Calculated properties

formula & space group & case & theory & remark & result & measured \\
\hline
bromide of Millon's base (BrHg$_2$N) & - & - & r2SCAN+rVV10 & - & computed energy band gap 1.3 eV & - \\
tetragonal Re$_2$Si$_2$V & P4/mmm, #123 & - & DFT-r2SCAN & - & ΔE$_f$ -0.4 eV/atom & - \\
orthorhombic B$_4$Ra$_2$Rh$_5$ & Fmmm, #69 & - & DFT-r2SCAN & - & average volume per atom 16 Å³/atom & - \\
Hf2MoB6 & P6/mmm & - & DFT-PBEsol & - & ΔE$_f$ -0.8 eV/atom & - \\
β-MgMoO4 & C2/m & - & DD-r2SCANH with spin-orbit coupling & - & computed energy band gap 6.8 eV & band gap = 4.97 eV (single crystal, optical absorption edge) \\
NV⁻ in diamond (ε = (−0.5, −0.5, +0.25)%) & - & - & ΔSCF r2SCAN with transition dipole from the orbitals & - & radiative time constant τ$_R$ 18.6 ns & - \\
Si: silicon with 2 Si and 1 Sn added, structure 136142 & - & - & our DFT code (PBEsol) & - & energy relative to the starting structure -1.94 eV & - \\
orthorhombic Cl$_{16}$F$_{16}$K$_7$LiSc$_8$ & Fmm2, #42 & - & DFT-r2SCAN & - & ε$_{inf}$ 2.52; frequency of the lowest Γ-point optical mode 52 cm-1; highest zone-centre phonon wavenumber with the longitudinal-optical (LO) correction 589 cm-1 & - \\
cubic Cs$_2$F$_6$LiY & Fm-3m, #225 & - & DFT-r2SCAN & - & average volume per atom 17 Å³/atom & - \\
SiC: 4H-SiC with 2 C and 3 O added, in charge state −1, structure 12392a & - & - & our DFT code (PBEsol) & - & energy relative to the starting structure 1.22 eV & - \\
hexagonal Hf$_4$Hg$_4$N$_3$ & P-6m2, #187 & - & DFT-r2SCAN & - & net magnetic moment μ 0.0 μB per atom & - \\
Si–Si(NH) dimer bearing H$_3$CO– (left) and –OH (right) groups and subjected to +1.5% strain & - & - & DFT-PBE & - & sum of the strain and steric energies 0.84 eV per dimer; ionisation potential 4.15 eV & - \\
NaCl-type InTe & - & (210) face & DFT-PBE & - & work function 4.4 eV & - \\
tetragonal HHf$_2$OSc$_2$ & P-4m2, #115 & - & DFT-PBE & - & ρ 7.30 g cm⁻³; E$_{hull}$ (compound itself excluded from the hull) 140 meV per atom; cohesive energy of the solid 5.42 eV/atom; Fermi-level density of states 0.66 per eV per atom & - \\
zircon-type BiO$_4$V & - & - & DFT-r2SCAN & - & net magnetic moment μ 0.0 μB per atom & - \\
PbCdTeO6 & P-31c & - & r2SCAN+rVV10 & - & ΔE$_f$ -1.1 eV/atom & - \\
cubic GaN, doped with 10^15.2 cm⁻³ Mg, grown at 850 °C with anion share 1 and 10^−2 bar of hydrogen, annealed at 800 °C & - & - & our DFT code (r2SCAN) & hydrogen from H2 or its compound with the anion, whichever gives it the lower chemical potential & 300 K Fermi level 0.285 eV; acceptor level E$_A$ 0.127 eV & - \\
rhombohedral BrInLa$_2$ & R-3m, #166 & - & r2SCAN+rVV10 & - & net magnetic moment μ 0.0 μB per atom & - \\
monoclinic KMoNaO$_4$ & C2/m, #12 & - & DFT-r2SCAN & - & ρ 3.24 g cm⁻³; E$_{hull}$ (compound itself excluded from the hull) 44 meV per atom; cohesive energy of the solid 4.92 eV/atom & - \\
Rh2BeSi & P21 & - & DFT-r2SCAN & - & ΔE$_f$ -0.7 eV/atom & - \\
Ca2PtIn & Fm-3m & - & DFT-PBE & - & net magnetic moment μ 0.0 μB per atom & - \\
DyH2 & Fm-3m & - & DFT-r2SCAN & 4f levels left out & computed energy band gap 0.0 eV & - \\
tetragonal CaLaPd$_6$ & P4/mmm, #123 & - & BEEF-vdW & - & ρ 8.98 g cm⁻³; Fermi-level density of states 0.43 per eV per atom & - \\
monoclinic Mo$_2$N$_3$ & C2/m, #12 & (001) face & DFT-r2SCAN & - & surface energy σ 2.4 J m⁻² & - \\
cubic perovskite AgF$_3$Mg & - & - & TASK & - & computed difference between the minimum direct gap and the fundamental gap with the TASK functional 0.55 eV & - \\
HfN/2.6 nm HfO$_2$/0.5 nm SiO$_2$ gate stack whose O layer contains 1 C and 2 N, whose contact layer contains 3 Ga and whose second atomic layer contains 3 C and 1 vacancy site(s) & - & - & PBEsol interface line-up with HSE06 oxide band edges & - & effective work function (EWF) 4.12 eV & - \\
AlN, doped with 10^18 cm⁻³ Mg and 10^20 cm⁻³ In, grown at 1400 °C with anion share 1 & - & - & VASP (PBEsol with hybrid band edges) & - & acceptor level E$_A$ 1.22 eV & - \\
cubic Lu$_3$P$_4$Th & Pm-3m, #221 & - & DFT-r2SCAN & - & ρ 8.16 g cm⁻³; E$_{hull}$ (compound itself excluded from the hull) 31 meV per atom; cohesive energy of the solid 5.81 eV/atom; Fermi-level density of states 0.20 per eV per atom & - \\
tetragonal BiBrCaO$_2$ & I4mm, #107 & - & DD-r2SCANH with spin-orbit coupling & - & E$_g$^dir − E$_g$ (DD-r2SCANH) 0.10 eV & - \\
orthorhombic Ge$_2$LaPd & Cmcm, #63 & (111) face & DFT-r2SCAN & - & surface energy σ 1.1 J m⁻² & - \\
MgO: MgO with 1 C and 2 O added, and 2 Mg removed, in charge state −2, structure 098f66 & - & - & our DFT code (PBEsol) & - & energy relative to the starting structure 0.51 eV & - \\
tetragonal InPoTh & P4/nmm, #129 & - & DFT-r2SCAN & - & net magnetic moment μ 0.0 μB per atom & - \\